Simulation summary

compound, space group, system, theory, remark, result, observed
CoMnTe₂, "P3̄m1, trigonal", -, r2SCAN, -, density of states within about 0.2 eV of the Fermi energy 0.259 states/eV per atom; avg. Fermi velocity vF 7.052 10⁵ m/s; DOS spin polarization near EF 90.33 %; largest single-site spin moment (m_max) 4.113 Bohr magnetons, -
AlGaIn₂O₆, "P6̄m2, hexagonal", -, WC, -, reciprocal of the direction-averaged inverse hole effective mass 1.770 m_0, -
V₃B₄, "Immm, orthorhombic", -, optB88-vdW, -, calculated energy gap 0.00 eV, -
Ga₂V₂Rb₂O₇, "Imm2, orthorhombic", -, r2SCAN, -, magnetization M 0.00 Bohr magnetons per atom, -
smithsonite (zinc carbonate), "R3̄c, rhombohedral", -, PET-OMat-S (machine-learned potential), -, V/N 9.8 Å3/atom, volume = 9.39 Å³/atom (diffraction)
InPdLi₂, "F4̄3m, cubic", -, PBEsol, -, density of states within about 0.2 eV of the Fermi energy 0.367 states/eV per atom; avg. Fermi velocity vF 8.927 10⁵ m/s, -
Hf₃GeSi₂N₈, "Pm, monoclinic", -, PBEsol, -, calculated lowest direct band-gap energy E_dir 1.994 eV, -
Ga, Fm-3m, -, PBE, -, V/N 18.9 Å3/atom, "Ga (Cmcm): volume = 18.68 Å³/atom (257 K, diffraction)"
HfWN2, P-6, -, r2SCAN, -, density of states within about 0.4 eV of the Fermi energy 0.146 states/eV per atom, -
HfTiSr₂O₆, "I4/m, tetragonal", -, PBEsol, -, formation enthalpy -3.39 eV atom⁻¹, -
ZnGeH6, Imma, -, HSE06@PBE, -, calculated energy gap 0.84 eV, -
MgPb₂SSe₂, "Immm, orthorhombic", under biaxial strain of +3% in the (010) plane, MACE-MPA-0 (machine-learned potential), -, strain energy 15.89 meV atom⁻¹; half-trace of the in-plane stress tensor (compression negative) 2.956 GPa, -
BC₂N, "P222₁, orthorhombic", at 4 GPa, PET-MAD-S 1.6+D3(BJ) (machine-learned potential), -, V/N 5.7 Å3/atom, -
Ca₂SbTaO₆, "I4/m, tetragonal", -, AM05, -, calculated lowest direct band-gap energy E_dir 1.693 eV, -
wurtzite CuCl, P63mc, -, HSE06+D3(BJ), -, calculated lowest direct band-gap energy E_dir 2.438 eV, "CuCl (sphalerite, F-43m): band gap = 3.4 eV (4.2 K, direct)"
cubic perovskite calcium ferrate(IV), -, -, MS2, doubtful: it includes the strain energy of another functional's geometry, formation enthalpy -2.14 eV atom⁻¹, -
Ge₉Si, "R3m, rhombohedral", -, PW91, doubtful, electron effective mass m* 0.12 m_0, -
SbP₄TaO₁₀, "Pc, monoclinic", -, PBE, -, formation enthalpy -1.67 eV atom⁻¹, -
Zn₃CdS₂Te₂, "Cmm2, orthorhombic", "uniaxially strained by +1.5% along [001], zero transverse strain", r2SCAN, -, electron effective mass m* 0.14 m_0, -
ZnK₄CSe, "R3m, rhombohedral", under biaxial strain of -1% in the (0001) plane, r2SCAN, -, calculated lowest direct band-gap energy E_dir 0.312 eV, -
CrNiAgF₆, "C2/c, monoclinic", -, PBE+U, -, magnetization M 0.00 Bohr magnetons per atom, -
In₃AsSb₂, "P3m1, trigonal", -, r²SCAN+D3(BJ)-ATM, -, V/N 32.6 Å3/atom, -
rock salt calcium sulfide, "Fm3̄m, cubic", at 0.5 GPa, GW (G0W0 from PBE), -, calculated lowest direct band-gap energy E_dir 5.091 eV, "CaS (NaCl structure, Fm-3m) at ambient pressure: smallest direct gap = 5.34 eV (2 K, at X)"
R-phase bismuth ferrite, -, at 8 GPa, SCAN, -, magnetization M 0.00 Bohr magnetons per atom, "BiFeO3 (perovskite): saturation moment per atom = 0.01 μB (in a saturating field, 5 K, weak ferromagnetism of canted antiferromagnet, epitaxial film, SQUID magnetometry)"